AlB3P4 in C2/m, no. 12 / PBE+D3(BJ) / mean atomic volume: 15.5 Å³ per atom
AuCu3-type ScGa3 / r2SCAN / mean atomic volume: 17.0 Å³ per atom; vs experiment: volume = 17.17 Å³/atom (diffraction)
CrVAsP in P3m1, at 1.5 GPa / r2SCAN / mean atomic volume: 13.4 Å³ per atom
NiRh2 in I4/mmm / PBEsol / mean atomic volume: 12.5 Å³ per atom
MnFe3PdNi3 in P4mm, no. 99, -0.5% uniaxial strain along [110] / PET-OMat-S (machine-learned potential) / mean atomic volume: 12.1 Å³ per atom
Al2ScInN4 in P2/m, no. 10, +0.8% uniaxial strain along [001] / r2SCAN / mean atomic volume: 10.2 Å³ per atom
Hg2MgHfSe4 in P-3m1 / PET-OMat-S (machine-learned potential) / mean atomic volume: 27.7 Å³ per atom
CaAl2CGe in P3m1 / PBE (remark: doubtful) / mean atomic volume: 17.4 Å³ per atom